formula; space group; system; method; remark; result; measured
cubic K2RbP; Fm-3m, cubic; -; PBEsol+D3(BJ)-ATM; -; me* 0.18 mₑ; -
LiAlSnS4; I-4; -; SevenNet-l3i5 (machine-learned potential); -; V/N 24.0 Å³/atom; -
tetragonal RuNbTa; I4mm, tetragonal; -; DFT-HSE06; -; bulk modulus B 249 GPa; -
cubic PbRhHfLi; F-43m, cubic; -; rMS-RPBEl; -; enthalpy of formation -0.51 eV per atom; -
hexagonal SnAu4Y; P6/mmm, hexagonal; -; optB88-vdW; doubtful: it includes the strain energy of another functional's geometry; enthalpy of formation -0.46 eV per atom; -
trigonal Zn7HgSe8; P3m1, trigonal; lattice fixed to that of HgZn7S8; RS-DDH; -; calculated band gap 1.84 eV; -
Sr2YAgSe4; P2/m; at 4 GPa; DFT-PBEsol; without LO-TO splitting; highest phonon wavenumber at q = 0 (without LO–TO splitting) 209 cm^-1; -
2H-WS2; P63/mmc, hexagonal; [0001], [1-100] shear strain component = +2.25%; PET-MAD-S 1.6+D3(BJ) (machine-learned potential); without LO-TO splitting; highest phonon wavenumber at q = 0 (without LO–TO splitting) 424 cm^-1; unstrained WS2 (P63/mmc): highest zone-centre phonon 438.3 cm⁻¹ (powder, 300 K, infrared reflectance)
orthorhombic MoMn3; Immm, orthorhombic; -; SevenNet-0 (machine-learned potential); doubtful: it relaxed to a cell whose proportions differ from the given one's by over 8%; "shear modulus (VRH average) 36.16 GPa; Young's modulus (Voigt–Reuss–Hill average) 103.3 GPa; Poisson's ratio (Voigt–Reuss–Hill average) 0.428; isotropic aggregate VP 5.703 km/s; transverse sound velocity vt of the polycrystalline aggregate 2.017 km/s; Debye temperature ΘD from the average sound velocity 296.6 K"; -
monoclinic WSr2O5; C2/c, monoclinic; (001) biaxial strain, ε∥ = +2.4%, ε⊥ = 0; DFT-r2SCAN; -; "highest Γ-point phonon frequency of the simulation cell 914.0 cm^-1; energy difference ΔE with respect to the unstrained lattice 8.646 meV per atom; direction-averaged in-plane stress σip (positive for tension) 3.443 GPa"; -
rhombohedral YTeF; R-3m, rhombohedral; -; DFT-PBEsol; -; enthalpy of formation -2.54 eV per atom; -
tetragonal Al3BN2P2; P-4m2, tetragonal; (001) biaxial strain, ε = +2.4%; optB88-vdW; -; "energy difference ΔE with respect to the unstrained lattice 10.11 meV per atom; direction-averaged in-plane stress σip (positive for tension) 5.085 GPa"; -
1T-PtS2; -; at 4.5 GPa; r2SCAN+D3(BJ); -; "unit-cell edge length a 3.548 Å; lattice parameter c 4.579 Å; mass density 8.622 g/cc; average nearest-neighbor distance 2.376 Å; d_min(S–first shell) 2.376 Å; maximum distance from S to its first-shell neighbors 2.376 Å"; "PtS2 (Cd(OH)2 type, P-3m1) at ambient pressure: a = 3.543, c = 5.039 Å (293 K, X-ray powder diffraction); PtS2 (P-3m1) at ambient pressure: density 7.66 g/cm³ (298 K)"
monoclinic PbAuNaTe2; P2/c, monoclinic; -; DFT-PBEsol; -; enthalpy of formation -0.40 eV per atom; -
4H-SiC; P63mc; -1.5% biaxial strain in the (11-20) plane, other dimensions held; PET-OMAD-S (machine-learned potential); -; "energy difference ΔE with respect to the unstrained lattice 8.333 meV per atom; direction-averaged in-plane stress σip (positive for tension) -8.845 GPa"; -
monoclinic Al2GaBAs4; Pm, monoclinic; -; DFT-r2SCAN; -; enthalpy of formation -0.34 eV per atom; -